DFT results

With r²SCAN, we obtain for Mg$_2$IrH$_6$ (Fm-3m) a density ρ of 5.67 g/cm^3, an energy relative to competing phases of 111 meV atom⁻¹, a cohesive energy of the solid of 3.02 eV/atom and a D(E$_F$) of 0.27 per eV per atom. With r2SCAN+rVV10, we obtain for TlBiO2 (P4/nmm) a density ρ of 9.45 g/cm^3, an energy relative to competing phases of 96 meV atom⁻¹, a cohesive energy of the solid of 3.66 eV/atom and a D(E$_F$) of 0.10 per eV per atom. Calculations on CrMnAs (F-43m) with r²SCAN yield a magnetization M of 0.00 μB/atom. With r²SCAN, we obtain for ZrCo$_3$BeB (P6/mmm) (non-spin-polarized) a heat of formation of -0.37 eV/atom. With HSE, we obtain for NaBa$_2$InO$_2$(O$_2$)$_2$ (C2) a calculated band gap E$_g$ of 3.56 eV. With GGA-PBE, we obtain for Ni4CuAl3 (R-3m) an atomic volume of 11.9 A^3/atom. With r2SCANh, we obtain for Cu$_2$GaAlS$_4$ (I-4) a heat of formation of -0.89 eV/atom. With r2SCAN, harmonic, we obtain for K$_2$AlH$_5$ (P4/mmm) a minimum optical phonon frequency at q = 0 (r2SCAN, imaginary given as negative) of 104 cm^-1, a max. phonon frequency at q = 0 (r2SCAN, without NAC) of 1516 cm^-1, a lowest cell-doubling phonon frequency (r2SCAN, negative if imaginary) of 35 cm^-1, a frequency of the leading phonon instability in r²SCAN (negative, 0 if no mode is unstable) of 0 cm^-1, a maximum phonon frequency (r2SCAN) of 1691 cm^-1 and an average phonon frequency (r2SCAN) of 670 cm^-1. With r2SCAN+rVV10, we obtain for Li$_2$GeSe$_2$S (Cmc2$_1$) a calculated band gap E$_g$ of 2.17 eV. Calculations on FeRh2Cu (Fm-3m) with r²SCAN yield a magnetization M of 0.00 μB/atom. Calculations on MgNiP2S6 (C2/m) with r2SCAN+rVV10 yield an atomic volume of 19.6 A^3/atom. Calculations on RbAuSe$_2$ (P4/mbm) with r²SCAN yield a r2SCAN-calculated ε$_{inf}$ of 6.68. With r²SCAN, we obtain for KLiSe (P4/nmm) an atomic volume of 24.4 A^3/atom. Experimentally, it has a volume of 24.62 Å³/atom (diffraction). With r2SCAN+rVV10, we obtain for ZnAl2Te4 (C2/m) a density ρ of 4.74 g/cm^3, an energy relative to competing phases of 75 meV atom⁻¹ and a cohesive energy of the solid of 3.22 eV/atom. Measurements on ZnAl2Te4 (chalcopyrite type, I-4) find a density of 4.965 g/cm³ (calculated from X-ray cell). With DD-RSH-CAM, we obtain for Si$_2$O$_3$(SO$_4$) (P4$_1$2$_1$2) a calculated band gap E$_g$ of 11.15 eV. With r2SCAN+rVV10, we obtain for YCuMgS3 (Cmcm) an atomic volume of 17.9 A^3/atom.